{"formula": "bcc tantalum", "xc": "DFT (PBEsol)", "density of states within about 0.2 eV of the Fermi level [states/eV per atom]": 1.305, "mean Fermi velocity [10⁵ m/s]": 6.128}
{"formula": "hafnium silicate", "sg": "Cmmm, No. 65", "xc": "DFT (PBEsol)", "volume [Å³ per atom]": 10, "experiment": "HfSiO4 (I41/amd): volume 10.73 Å³/atom (diffraction)"}
{"formula": "Bi3Sb", "sg": "Cm", "xc": "revPBE", "remark": "doubtful", "density of states within about 0.2 eV of the Fermi level [states/eV per atom]": 0.087}
{"formula": "ZrSnSe3Te", "case": "isolated sheet, biaxial in-plane strain ε = -1.5%", "xc": "PBE+SOC", "theoretical band gap [eV]": 0.0}
{"formula": "distrontium rhodate", "sg": "I4/mmm, No. 139", "case": "at p = 6 GPa", "xc": "DFT (r2SCAN)", "net moment [μB per atom]": 0.2}
{"formula": "PbAu2O4", "sg": "I41/a", "xc": "DFT (r2SCAN)", "density [g/cm³]": 10.98, "mean distance to the nearest neighbour [Å]": 2.103, "lattice constant a [Å]": 6.267, "lattice constant c [Å]": 10.25, "mean distance from the Pb site to its 8 nearest neighbours [Å]": 2.656}
{"formula": "ordered Hg0.5Mg0.5S0.75Se0.25", "sg": "P3m1, No. 156", "xc": "SevenNet-l3i5 (machine-learned potential)", "bulk modulus [GPa]": 48}
{"formula": "InAl2AsSb2", "sg": "Cm", "case": "on the lattice of GaAl2AsSb2", "xc": "DFT (PBEsol)", "elastic Debye temperature [K]": 263.4}